Computed values

CoNiGeSi [P2_1], +2% biaxial strain in the (001) plane, other dimensions held / PBE / electronic DOS in a window of about ±0.2 eV centered on the Fermi energy: 0.478 states/eV per atom
Ca2NiF6 [Cmce] / r2SCAN / largest on-site spin moment: 1.770 Bohr magnetons
PdSeS [Pca2_1], +2% biaxial strain in the (001) plane, other dimensions held / rev-vdW-DF2 / energy relative to the unstrained structure: 9.905 meV atom⁻¹ / mean in-plane normal stress in the tension-positive convention: 3.876 GPa
PbSnCdS3 [I4mm] / PBEsol / atomic volume: 23 Å³/atom
YLuAl2O6 [P-3m1] / r2SCAN / atomic volume: 12 Å³/atom
Sn [Pm-3m] / LDA+SOC / mean magnitude of the group velocity on the Fermi surface: 13.66 10⁵ m/s
ZnSiN2 [P-6m2] / PBE+D3(BJ) (remark: doubtful: the cell is unstable against strain in DFT) / c11: 313.2 GPa / c12: 349.7 GPa / c13: 0.51 GPa / c33: 139.9 GPa / c44: 7.66 GPa
GaSbSe2Te, sheet, +4.5% biaxial strain in its plane / PBE / mean NN distance: 2.807 Å / thickness between the outermost atoms: 6.480 Å / d_min(Sb–first shell): 2.824 Å / first-shell Sb bond distance (max.): 3.146 Å
Ba2CaOsO6 [Fm-3m], at 3 GPa / PBE / lattice parameter along the a axis: 8.370 Å / ρ_calc: 6.807 g/cm3 / mean NN distance: 2.172 Å / d_min(Ca–first shell): 2.251 Å / first-shell Ca bond distance (max.): 2.251 Å / dilatation ΔV/V: -2.497 % [lab value: Ba2CaOsO6 (Fm-3m) at ambient pressure: a = 8.359 Å (diffraction)]
Pb2Mg3S4Se [Imm2] / PET-OMat-S (machine-learned potential) / heat of formation: -1.0 eV/atom
Al3InO6 [Pc] / PBE0@PBE / theoretical lowest direct band-gap energy E_dir: 6.060 eV
Ag3Cu3N2 [P-4m2] / PBE / B_0: 89 GPa
defect chalcopyrite HgGa2Se4 [I-4] / PBE / B_0: 31 GPa [lab value: bulk modulus 39 GPa (powder, high-pressure XRD to 13.2 GPa in methanol-ethanol)]
tetragonal ZrO2 / PET-OMat-S+D3(BJ) (machine-learned potential) / lowest optical phonon frequency at Γ (imaginary shown as negative): 110.0 cm-1
L12 Ni3Ge [Pm-3m] / PBEsol / lattice parameter along the a axis: 3.526 Å / ρ_calc: 9.423 g/cm3 / mean NN distance: 2.493 Å [lab value: a = 3.556 Å (Cu3Au type)]
GaCdInO4 [R3m] / PBE / heat of formation: -1.5 eV/atom